At the DFT (PBE) level, rock-salt GaN in Fm$\bar{3}$m shows a ν$_{VRH}$ of 0.226, a longitudinal wave velocity of the polycrystalline aggregate of 7.432 km s⁻¹, an aggregate shear-wave velocity V$_S$ of 4.423 km s⁻¹ and an elastic Debye temperature θ$_D$ of 682.2 K. Experiment gives GaN (P63mc) a Poisson's ratio of 0.23 (biaxial strain, survey of literature data, x-ray lattice strain), a longitudinal speed of sound of 7.8 km/s (from the single-crystal elastic constants), a transverse speed of sound of 4.44 km/s (from the single-crystal elastic constants) and a Debye temperature of 600 K (298 K).
At the DFT-LDA level, fluorite-type SnO$_2$ in Fm$\bar{3}$m shows a ν$_{VRH}$ of 0.358. Experiment gives SnO2 (P42/mnm) a Poisson's ratio of 0.291 (polycrystal, 293 K).